Li2GeO3 (Cmc2_1), +1% biaxial strain in the (010) plane, other dimensions held by HSE06@PBE → computed minimum direct energy gap 5.375 eV; vs observed: unstrained Li2GeO3 (Cmc21): optical gap 6.0 eV
HfZr2NbO8 (P-4m2) by PET-OMat-S (machine-learned potential) → Hill shear modulus 50.42 GPa, Young's modulus (Voigt–Reuss–Hill average) 137.4 GPa, elastic stiffness constant C11 344.9 GPa, elastic stiffness constant C12 207.0 GPa, elastic stiffness constant C13 54.45 GPa, elastic stiffness constant C33 249.4 GPa
TlNiHf2F11 (P-1) by DFT (r2SCAN) → net spin moment 0.13 Bohr magnetons per atom
MgZn2Se3 (P3m1) by MACE-MPA-0 (machine-learned potential) (remark: without LO-TO splitting) → ω_max(Γ) 300 cm⁻¹
ordered Ge0.5Si2.5N4 (Pm), -1.2% uniaxial strain along [001] by GFN1-xTB (tight binding) → computed minimum direct energy gap 4.239 eV
ordered Sn0.375Si0.625 (Amm2) by GFN1-xTB (tight binding) → V/N 25.4 Å³ per atom
ordered Zr0.5Ti0.5Si2 (F222), +3.38% shear strain between [010] and [100] by DFT (PBE) → density of states within about 0.2 eV of the Fermi energy 0.366 states/eV per atom, energy relative to the unstrained structure 5.321 meV/atom, shear stress σs 3.194 GPa
MgCu2O4 (I4_1/a) by DFT (PBE) → V/N 10.0 Å³ per atom
ordered Hf0.75Zr0.25O2 (P-4m2), +0.75% biaxial strain in the (100) plane by PET-OMat-S (machine-learned potential) → V/N 11.4 Å³ per atom
NbP (P-6m2), -1.5% biaxial strain in the (10-10) plane by PET-OMAD-S (machine-learned potential) (remark: without LO-TO splitting) → ω_max(Γ) 375 cm⁻¹; vs observed: unstrained NbP (non-centrosymmetric body-centred tetragonal (NbAs type), I41md): highest zone-centre phonon 389.2 cm⁻¹ (single crystal, 300 K, polarized micro-Raman)
SrPbTi2O6 (I-42m), +0.5% biaxial strain in the (001) plane by DFT (PBEsol) (remark: doubtful) → electron band mass 0.62 m_0
SrSnS3 (R3m) by DFT (LDA) → computed energy gap 0.30 eV
21R-SiC, -0.75% uniaxial strain along [0001] by DFT (PBE) → cell parameter a 3.097 Å, unit-cell parameter c 52.74 Å, mass per unit volume 3.191 g/cm3, average nearest-neighbor distance 1.889 Å, shortest center-to-vertex distance in the C coordination polyhedron 1.888 Å, maximum distance from C to its first-shell neighbors 1.895 Å; vs observed: unstrained SiC (21R, R3m): a = 3.079, c = 52.89 Å; unstrained SiC (mixed 4H and 6H, P63mc): density 3.21 g/cm³ (ceramic, sintered with 1.5 wt% C added, about 0.6 wt% O in powder)
hexagonal La2O2S (P-3m1), +1.2% biaxial strain in the (10-10) plane by HSE06@PBE → computed energy gap 4.36 eV
TaW (Cmmm), -4.5% uniaxial strain along [010] by DFT (PBEsol) → density of states within about 0.2 eV of the Fermi energy 0.668 states/eV per atom, average band velocity magnitude at EF 6.991 10⁵ m/s, energy relative to the unstrained structure 24.54 meV/atom, uniaxial stress σ (positive in tension) -11.28 GPa
CaZnAsI (Pmm2) by MACE-MPA-0 (machine-learned potential) → lowest q = 0 optical phonon frequency ν_opt (minus sign if imaginary) 15.56 cm⁻¹
Cu5Ni (P-6m2) by MACE-MPA-0 (machine-learned potential) → V/N 11.8 Å³ per atom
SrHf7 (Pmm2), +0.75% biaxial strain in the (001) plane by BLYP → computed energy gap 0.00 eV
ordered Ba0.5Sr0.5TiO3 (P4/mmm) by DFT (PBE) → V/N 12.6 Å³ per atom
GaAl2N3 (P3m1), +4.5% shear strain between [11-20] and [1-100] by DFT (PBEsol) → static εr 9.1
SiMoN2F4 (Amm2), on the lattice of GeMoN2F4 by AM05 (remark: doubtful) → harmonic mean of the directional hole effective masses 1.959 m_0
TiZn (R-3m) by DFT (PBE) → density of states within about 0.4 eV of the Fermi energy 0.928 states/eV per atom, Hill shear modulus 42.63 GPa, Young's modulus (Voigt–Reuss–Hill average) 111.0 GPa, energy per atom referenced to the CsCl-type structure 148.6 meV/atom, Poisson's ratio (Voigt–Reuss–Hill average) 0.302, longitudinal sound velocity vl (polycrystalline) 5.057 km s⁻¹
ScInO3 (R-3) by DFT (r2SCAN) → V/N 12.2 Å³ per atom
NiWO4 (P2/c) by DFT (r2SCAN) (remark: not the ground state) → cell parameter a 4.583 Å, unit cell dimension b 5.661 Å, unit-cell parameter c 4.903 Å, mass per unit volume 8.004 g/cm3, average nearest-neighbor distance 1.874 Å, lattice angle β of the conventional cell 90.16 deg; vs observed: a = 4.599, b = 5.661, c = 4.907 Å (powder, on the paper's own axes)